Simulation summary

We ran LDA on Ga2AlN3 [P3m1] (+1.2% uniaxial strain along [11-20]) and found that its cell parameter a is 3.130 Å, its cell length c is 15.21 Å, its mass per unit volume is 5.320 g/cm^3, its ⟨d<sub>NN</sub>⟩ is 1.904 Å, its d<sub>min</sub>(Ga–first shell) is 1.919 Å and its distance from Ga to its farthest first-shell neighbor is 1.943 Å.
We ran PBEsol on Al1 Cu1 Ga1 [F-43m] and found that its near-Fermi-level density of states (DOS, window half-width ≈ 0.2 eV) is 0.279 states/eV per atom, its average electron speed at the Fermi level is 11.78 10⁵ m/s, its shear modulus (VRH average) is 47.37 GPa, its E<sub>VRH</sub> is 122.9 GPa, its second-order elastic constant C<sub>11</sub> is 148.1 GPa and its second-order elastic constant C<sub>12</sub> is 77.43 GPa.
We ran revPBE on ruthenium monosilicide [F-43m] and found that its ΔE (vs. P213 phase) is 907.2 meV atom⁻¹.
We ran SevenNet-l3i5 (machine-learned potential) on C1 Li6 S1 [P-6m2] and found that its shear modulus (VRH average) is 13.22 GPa, its E<sub>VRH</sub> is 35.79 GPa, its second-order elastic constant C<sub>11</sub> is 73.08 GPa, its second-order elastic constant C<sub>12</sub> is 65.14 GPa, its second-order elastic constant C<sub>13</sub> is 1.57 GPa and its second-order elastic constant C<sub>33</sub> is 90.46 GPa.
When SiO2 [P1] (+1% biaxial strain in the (001) plane) is calculated with non-SCC DFTB (tight binding), the average volume per atom is 16.3 Å³ per atom. As measured, unstrained SiO2 (P1) has a volume of 14.74 Å³/atom (diffraction).
We ran PW91 on Cd1 Mg4 O5 [I4/mmm] (remark: doubtful: it includes the strain energy of another functional's geometry) and found that its ΔH<sub>f</sub> is -2.39 eV/atom.
We ran PBEsol on Al1 As4 Ga1 In2 [I-4] and found that its ΔH<sub>f</sub> is -0.28 eV/atom.
We ran LDA on Al1 Ga2 In1 N3 P1 [Pm] ((001) biaxial strain, ε<sub>∥</sub> = -3%, ε<sub>⊥</sub> = 0) and found that its strain energy is 28.81 meV atom⁻¹ and its average in-plane stress (σ<sub>xx</sub> + σ<sub>yy</sub>)/2 (tensile > 0) is -11.78 GPa.
When Cd4 Mg2 S3 Se3 [P3m1] is calculated with PET-OMat-S (machine-learned potential), the lowest zone-center optical phonon frequency (negative if imaginary) is 24.51 cm^-1.
We ran SevenNet-l3i5 (machine-learned potential) on La1 Mn2 O6 Y1 [P-3m1] and found that its second-order elastic constant C<sub>44</sub> is 73.74 GPa, its VRH Poisson's ratio is 0.327, its polycrystalline longitudinal sound velocity is 6.471 km s⁻¹, its transverse wave speed c<sub>T</sub> in a polycrystalline solid is 3.283 km s⁻¹ and its Debye temperature Θ<sub>D</sub> from the average sound velocity is 456.8 K.
We ran PBEsol on Zr<sub>2</sub>AlC MAX phase [P6<sub>3</sub>/mmc] (biaxially strained by -2% in the (0001) plane) and found that its average volume per atom is 16.5 Å³ per atom.
When V2SSe3 [P3m1] (+2% biaxial strain in the (0001) plane, other dimensions held) is calculated with PBE+D3(BJ), the ⟨d<sub>NN</sub>⟩ is 2.454 Å, the d<sub>min</sub>(V–first shell) is 2.368 Å and the distance from V to its farthest first-shell neighbor is 2.517 Å.
When Si3 Ta2 Zr3 [P6<sub>3</sub>/mcm] is calculated with revTPSS, the average volume per atom is 17.5 Å³ per atom.
When layered lithium cobalt dioxide [R-3m] is calculated with BLYP, the calculated bandgap energy is 0.90 eV.
We ran PBEsol on Ni4 Si1 Ti3 [Pm] and found that its calculated bandgap energy is 0.00 eV.
We ran PBE on C2 Si1 Ti1 [R3m] (+2% uniaxial deformation along [0001]) and found that its lowest zone-center optical phonon frequency (negative if imaginary) is 167.5 cm^-1.
When Hg1 Te2 Zn1 [Pmn2<sub>1</sub>] is calculated with rev-vdW-DF2, the ΔH<sub>f</sub> is -0.10 eV/atom.
When Al1 N2 Y1 [P3m1] is calculated with SevenNet-0 (machine-learned potential), the bulk elastic modulus is 117 GPa.
We ran r²SCAN+D3(BJ) on Na4SSe [Amm2] and found that its effective mass of electrons is 0.24 m_0.
When BN [Fmm2] (-1.2% uniaxial strain along [100]) is calculated with LDA, the lowest zone-center optical phonon frequency (negative if imaginary) is 752.6 cm^-1.
We ran r2SCAN on C1 N4 V5 [R-3m] (pressure: 9 GPa) and found that its volume change is -2.564 %.
When B8 Cr1 W1 [C2/m] (biaxially strained by +2.4% in the (001) plane) is calculated with PBE, the distance from B to its farthest first-shell neighbor is 2.337 Å and the perpendicular strain ε<sub>⊥</sub> along the (001) normal is -0.969 %.
We ran EAM (force field) on hcp metallic silver [P6<sub>3</sub>/mmc] (biaxially strained by +0.75% in the (0001) plane) and found that its strain energy is 1.133 meV atom⁻¹ and its average in-plane stress (σ<sub>xx</sub> + σ<sub>yy</sub>)/2 (tensile > 0) is 1.385 GPa.
When Co2 Nb1 [Fd-3m] (biaxially strained by +0.5% in the (111) plane) is calculated with PET-OMat-S (machine-learned potential), the average volume per atom is 12.7 Å³ per atom. Experiment gives unstrained Co2 Nb1 (Fd-3m) a volume of 12.95 Å³/atom (diffraction).